First-principles data

Formula & Symmetry & Case & Theory & V/N [Å3/atom] & experiment \\
\hline
PtIn2 & Fm-3m & -1.2% biaxial strain in the (111) plane & BLYP & 24 & unstrained PtIn2 (Fm-3m): volume 21.37 Å³/atom (diffraction) \\
zinc-blende ZnSe & - & uniaxial [111] strain of +3% & PBEsol+U & 23 & unstrained ZnSe (F-43m): volume 22.76 Å³/atom (diffraction) \\
Ge₂Sn₄Se₅Te & P3m1 & - & r²SCAN & 27 & - \\
Ga₃AlPAs₃ & Pmm2 & uniaxial [010] strain of +0.75% & GGA-PBEsol & 22 & - \\
Ca₅Pd & P-62m & - & DFT-LDA & 30 & - \\
WNi₃MgZn & I4/mmm & - & MS-B86bl & 13 & - \\
hexabromodisilane & R-3 & at 4 gigapascals & r2SCAN+D3(BJ) & 27 & SiBr3 (C2/m) at ambient pressure: volume 33.76 Å³/atom (173 K, diffraction) \\
CaPbO2S & P4mm & - & LAK & 19 & - \\